Simulation summary

According to r2SCAN, tetragonal Mo2Ni (I4/mmm) (cell parameters taken from TiMo2) has a density of electronic states g(E) within roughly 0.2 eV on either side of the Fermi level of 1.478 states/eV per atom.

At the PBE level, K2ZrMoO6 (P4/mmm) (at 8 GPa) shows a density of electronic states g(E) within roughly 0.2 eV on either side of the Fermi level of 0.117 states/eV per atom.

According to PBE, monoclinic Mn17La2C2 (C2/m) has a maximum local spin moment of 2.730 μB.

At the PBE level, rhombohedral Co3Ta (R-3m) (uniaxial strain ∥ [0001]: +1.5%) shows a cell volume per atom of 12 Å³/atom. In the lab, unstrained Co3Ta (R-3m) shows a volume of 12.21 Å³/atom (diffraction).

At the r2SCAN level, TaNbSiGe (Pmm2) (at 1.5 GPa) shows a computed VBM–CBM gap of 0.0 eV.

At the PBEsol level, rhombohedral SnZnO3 (R32) shows a m_h* (harmonic average over directions) of 1.653 m_e.

According to PBE, orthorhombic In2AuCo (Cmmm) (+1% equibiaxial strain in (100)) has a computed VBM–CBM gap of 0.0 eV.

According to PBE, AuInS2 (C2/m) has a computed VBM–CBM gap of 0.0 eV.

At the revTPSS level, tetragonal Al2PtCo (P4/mmm) shows a density of electronic states g(E) within roughly 0.2 eV on either side of the Fermi level of 0.311 states/eV per atom, a mean carrier speed at the Fermi energy of 7.123 10⁵ m/s, a spin polarization near E_F of 30.72 % and a maximum local spin moment of 0.822 μB.

At the GW (G₀W₀@PBE) level, trigonal AlGaAs2 (P3m1) shows a computed minimum vertical band gap of 1.765 eV.

According to PET-OMAD-S (machine-learned potential), CuGaAsCl (I212121) has a bulk modulus K of 48 GPa.

According to r2SCAN+rVV10, monoclinic AlAgTe2O8 (P2/c) has a computed VBM–CBM gap of 0.0 eV.

At the PBEsol level, cubic NbLi3S4 (P-43m) shows a bulk modulus K of 11 GPa.

According to HSE06@PBE, monoclinic GeSi5N8 (Pm) (uniaxial strain ∥ [010]: -3%) has a computed VBM–CBM gap of 5.4 eV.

According to PBE, orthorhombic Ni3Pt3Fe2 (Cmmm) has a total magnetic moment per atom of 1.2 Bohr magnetons per atom.

According to LDA, LaGdB8C4 (I4/mmm) has a density of 5.694 g/cm³, an average distance from each atom to its closest neighbor of 1.743 angstrom, a cell length a of 5.845 angstrom, a lattice constant c of 7.353 angstrom and an average distance from the Gd site to its 24 nearest neighbors of 2.924 angstrom.